We ran LDA on Pt3Pd2Cu [P-3m1] (at 9 GPa) and found that its electronic density of states near the Fermi level (within about 0.2 eV) is 1.403 states/eV per atom.

When YPdGeSi [Cmcm] is calculated with PBEsol, the V/N is 18.3 Å³/atom.

We ran SevenNet-0+D3(BJ) (machine-learned potential) on C5BCl2MnO5 [Fdd2] (at 2 GPa) and found that its V/N is 14.6 Å³/atom. When C5BCl2MnO5 (Fdd2) at ambient pressure is measured, the volume is 17.30 Å³/atom (173 K, diffraction).

We ran PET-OMat-S+D3(BJ) (machine-learned potential) on Ga3Al3P4N2 [#156] (-2.4% biaxial strain in the (11-20) plane) and found that its strain energy is 13.34 meV per atom and its average of the two in-plane principal stresses (tension taken as positive) is -5.435 GPa.

When Sr4PSbICl [#2] (P-1 order) is calculated with SevenNet-l3i5+D3(BJ) (machine-learned potential), the formation enthalpy is -1.57 eV per atom.

We ran r2SCAN on MoCo4Pt [F-43m] (remark: doubtful; without LO-TO splitting) and found that its highest Γ-point phonon frequency is 380 cm-1.

When Mo2TaS6 [#12] is calculated with rVV10, the electronic density of states near the Fermi level (within about 0.2 eV) is 0.214 states/eV per atom.

When Sr4Sn3O10 [#139] (+2.4% biaxial strain in the (100) plane) is calculated with HSE06, the calculated band-gap energy is 3.15 eV.